Computed values

rock-salt SbSn (Fm-3m, no. 225) | r2SCAN+rVV10 (remark: without LO-TO splitting) | highest Γ-point phonon frequency: 78 cm^-1
AlCo2Ta (P4/mmm, no. 123) | SevenNet-0 (machine-learned potential) (remark: without LO-TO splitting) | highest Γ-point phonon frequency: 244 cm^-1
PPdPtSb (P3m1, no. 156) | PET-OMAD-S (machine-learned potential) (remark: without LO-TO splitting) | highest Γ-point phonon frequency: 212 cm^-1
wurtzite AsGa (P63mc, no. 186), under uniaxial strain of -1.5% in the [11-20] direction | DFT-r2SCAN (remark: without LO-TO splitting) | highest Γ-point phonon frequency: 275 cm^-1 [experiment: AsGa (P63mc): highest zone-centre phonon 267 cm⁻¹ (nanostructure, Raman scattering at room temperature)]
PbS2Sn (P4/mmm, no. 123) | MACE-MPA-0 (machine-learned potential) (remark: without LO-TO splitting) | highest Γ-point phonon frequency: 126 cm^-1
CoTa2 (Fm-3m, no. 225) | DFT-PBEsol (remark: without LO-TO splitting) | highest Γ-point phonon frequency: 230 cm^-1
wurtzite GaSb (P63mc, no. 186), under uniaxial strain of -0.5% in the [11-20] direction | DFT-PBEsol (remark: without LO-TO splitting) | highest Γ-point phonon frequency: 223 cm^-1 [experiment: GaSb (F-43m): highest zone-centre phonon 226 cm⁻¹ (by Raman scattering, on a bulk sample)]
B2 W0.5Mo0.5, under uniaxial strain of -3% in the [111] direction | EAM (force field) (remark: without LO-TO splitting) | highest Γ-point phonon frequency: 230 cm^-1
MgO4Se (Cmcm, no. 63) | DFT-r2SCAN (remark: without LO-TO splitting) | highest Γ-point phonon frequency: 970 cm^-1
F12GaRb4V (P-3m1, no. 164) | r2SCAN+D3(BJ) (remark: without LO-TO splitting) | highest Γ-point phonon frequency: 692 cm^-1
cubic O3SrTi, under uniaxial strain of -1.6% in the [111] direction | PBE+U (remark: without LO-TO splitting) | highest Γ-point phonon frequency: 547 cm^-1 [experiment: unstrained O3SrTi (cubic perovskite, Pm-3m): highest zone-centre phonon 546 cm⁻¹ (earlier experimental reports)]
CoO6Sn2Ta (Fm-3m, no. 225) | SevenNet-l3i5 (machine-learned potential) (remark: without LO-TO splitting) | highest Γ-point phonon frequency: 732 cm^-1
O4SiTi (Cmmm, no. 65), (001) biaxial strain, ε = +3% | rigid-ion Morse (force field) (remark: without LO-TO splitting) | highest Γ-point phonon frequency: 911 cm^-1
FeNiPdPt (Cmmm, no. 65) | EAM (force field) (remark: without LO-TO splitting) | highest Γ-point phonon frequency: 266 cm^-1
Al2AsP (P3m1), +3% biaxial strain in the (10-10) plane | SevenNet-0 (machine-learned potential) (remark: without LO-TO splitting) | highest Γ-point phonon frequency: 367 cm^-1
ordered Zr0.5Ti0.5O2 (P-4m2, no. 115), at 3 gigapascals | rigid-ion Morse (force field) (remark: without LO-TO splitting) | highest Γ-point phonon frequency: 936 cm^-1 [experiment: Zr0.5Ti0.5O2 (alloy, Pbcn) at ambient pressure: highest zone-centre phonon 799 cm⁻¹ (Raman spectroscopy)]
ordered Cs0.5Na0.5F (R-3m, no. 166) | DFT-PBE (remark: without LO-TO splitting) | highest Γ-point phonon frequency: 254 cm^-1
Pb3O2Se (I4/mmm) | DFT-PBEsol (remark: without LO-TO splitting) | highest Γ-point phonon frequency: 265 cm^-1
ordered Ta0.5Nb0.5P (Imm2, no. 44), uniaxial [010] strain of +1%, laterally clamped | MACE-MPA-0 (machine-learned potential) (remark: without LO-TO splitting) | highest Γ-point phonon frequency: 302 cm^-1
t-HfO2, (100) biaxial strain, ε = -3.6% | DFT-PBEsol (remark: without LO-TO splitting) | highest Γ-point phonon frequency: 724 cm^-1 [experiment: unstrained HfO2 (monoclinic, P21/c): highest zone-centre phonon 774 cm⁻¹ (highest Raman-active mode, Raman spectroscopy)]
ordered Ge0.75Si0.25 (P-4m2, no. 115) | vdW-DF (remark: without LO-TO splitting) | highest Γ-point phonon frequency: 359 cm^-1
WC-type NW, (0001) biaxial strain, ε = +2% | DFT (LDA) (remark: without LO-TO splitting) | highest Γ-point phonon frequency: 492 cm^-1
As2Te3, two-dimensional crystal, uniaxial strain of +1.5% parallel to the shortest primitive vector | PET-MAD-S 1.6+D3(BJ) (machine-learned potential) (remark: without LO-TO splitting) | highest Γ-point phonon frequency: 210 cm^-1
N2SnZn (R3m, no. 160) | DFT-r2SCAN (remark: without LO-TO splitting) | highest Γ-point phonon frequency: 642 cm^-1
Hf2Ti2CN3 (Cm) | PET-MAD-S 1.6 (machine-learned potential) (remark: without LO-TO splitting) | highest Γ-point phonon frequency: 636 cm^-1
ordered CdS0.5Te0.5 (P3m1, no. 156), (0001) biaxial strain, ε = +1.5% | PET-OMAD-S (machine-learned potential) (remark: without LO-TO splitting) | highest Γ-point phonon frequency: 252 cm^-1
ordered Ta0.5Nb0.5Te4 (P422, no. 89) | DFT-PBE (remark: without LO-TO splitting) | highest Γ-point phonon frequency: 212 cm^-1
O9Pb3Ti2Zr (P4/mmm, no. 123) | SevenNet-l3i5 (machine-learned potential) (remark: without LO-TO splitting) | highest Γ-point phonon frequency: 709 cm^-1
Cd3Se2Te (P3m1, no. 156), (0001) in-plane biaxial strain of +3%, no out-of-plane cell relaxation | DFT (LDA) (remark: without LO-TO splitting) | highest Γ-point phonon frequency: 184 cm^-1
SnHfO4 (I41md) | DFT-PBE (remark: without LO-TO splitting) | highest Γ-point phonon frequency: 753 cm^-1
MgO3Ti (I4/mcm, no. 140) | rigid-ion Morse (force field) (remark: without LO-TO splitting) | highest Γ-point phonon frequency: 945 cm^-1 [experiment: MgO3Ti (R-3): highest zone-centre phonon 714 cm⁻¹ (powder, 293 K, Raman spectroscopy)]
TiSi (Cmmm), +1.5% biaxial strain in the (001) plane | DFT-PBE (remark: without LO-TO splitting) | highest Γ-point phonon frequency: 349 cm^-1